rhombohedral Zn₄SSe₂Te (R3m, #160); DFT (PBEsol); mean electron effective mass 0.09 m_e
Cs2SrMnBr6 (P-3m1); DFT (PBEsol); mean electron effective mass 2.05 m_e
monoclinic AgScCa₂Te₄ (P2/m, #10); MN15-L; mean electron effective mass 0.45 m_e
orthorhombic VAlO₄ (Cmcm, #63); r2SCAN-L (remark: doubtful); mean electron effective mass 2.51 m_e
Al2BP2As (P3m1); r2SCAN meta-GGA; mean electron effective mass 0.35 m_e
triclinic Zn₂HgMgTe₂Se₂ (P1, #1); DFT-LDA; mean electron effective mass 0.07 m_e
trigonal Zn₂MgP₂ (P-3m1, #164); TASK; mean electron effective mass 0.30 m_e
tetragonal Sr₄SbTe₂Cl (I4/mmm, #139); DFT (PBEsol) (remark: doubtful); mean electron effective mass 0.36 m_e
cubic IrNaK₂H₆ (Fm-3m, #225); DFT-LDA; mean electron effective mass 0.46 m_e
zinc-blende CdSe (F-43m, #216); WC; mean electron effective mass 0.04 m_e; vs experiment: CdSe (F-43m): electron mass 0.119 m_e (film, doped, 10.5 nm, 4.2 K, cyclotron resonance)
orthorhombic K₄Ag₂SbBi (Amm2, #38); DFT (PBEsol); mean electron effective mass 0.31 m_e
monoclinic ZnTlLiSe₂ (C2/m, #12); SG4; mean electron effective mass 0.28 m_e
tetragonal Al₂GaP₂Sb (I-4m2, #119); HSE06 hybrid DFT; mean electron effective mass 0.36 m_e
monoclinic Hf₂S₃Se (Pm, #6); DFT-LDA (remark: doubtful); mean electron effective mass 0.53 m_e
Sr4O2TeSe (Amm2); r2SCAN+D4; mean electron effective mass 0.33 m_e
TlHgInCl6 (P312); LAK; mean electron effective mass 0.88 m_e
monoclinic Al₅P₃As₂ (C2, #5); HSE06 hybrid DFT (remark: doubtful); mean electron effective mass 0.31 m_e
LaH2I (R-3m); MGGAC; mean electron effective mass 1.85 m_e
Al2Sn4O11 (P-1); r2SCAN+D3(BJ); mean electron effective mass 0.30 m_e
trigonal CrLiRb₂Br₆ (P-3m1, #164); DFT-LDA; mean electron effective mass 1.39 m_e
Ba2Ca2Ag4TeS3F4 (I4mm); r2SCAN meta-GGA; mean electron effective mass 0.37 m_e
triclinic In₄Se₃S (P1, #1); DFT-LDA; mean electron effective mass 0.23 m_e
K2LiAlP2 (Ibam); r2SCAN-L; mean electron effective mass 0.59 m_e
monoclinic Ti₂GeO₆ (C2/c, #15); DFT-LDA; mean electron effective mass 1.65 m_e